Simulation summary

Sc₂InO (R3̄m), 4.5 GPa / LDA / electronic density of states near the Fermi level (within about 0.2 eV) 0.301 states/eV per atom / mean Fermi speed 4.935 10⁵ m/s
Li₆UO₆ (R3̄m), (0001)-plane biaxial strain: +3% / GGA-PBEsol / E_strain 11.21 meV atom⁻¹ / mean in-plane stress σ∥ (positive = tensile) 5.051 GPa
ordered Sr₀.₂₅Ca₀.₇₅Ag (P3m1) / GGA-PBEsol / ΔHf -0.2 eV/atom
P4S9 (P21/c), -2% uniaxial strain along [100] / r2SCAN+D3(BJ) / lattice constant a 8.361 Å / b-axis length 12.81 Å / lattice constant c 13.09 Å / theoretical density 2.131 g cm⁻³ / average nearest-neighbor distance ⟨dNN⟩ 2.014 Å / minimum first-shell coordination distance d_min of S 1.911 Å [lab value: P4S9 (P21/c): b = 12.637, c = 13.166 Å (X-ray diffraction, on the paper's own axes); unstrained P4S9 (phase not stated): density = 2.08 g/cm³]